Calculated properties

| crystal | symmetry | case | observed | theory | remark | cell volume per atom [Å³ per atom] |
|---|---|---|---|---|---|---|
| Hf2FeIn | P4/mmm | - | - | LDA | - | 17.5 |
| C₄H₁₂Br₆O₄Ta₂ | P-1 | - | volume = 14.38 Å³/atom (100 K, diffraction) | MACE-MPA-0+D3(BJ) (machine-learned potential) | doubtful: it relaxed to a cell whose proportions differ from the given one's by over 8% | 15.2 |
| BaAu2SiS3Se | P1 | P1 order with 40% unlike pairs | - | PBEsol | - | 24.4 |
| NbS (niobium monosulfide) | P-6m2 | - | volume = 15.55 Å³/atom (diffraction) | SCAN+rVV10 | - | 15.4 |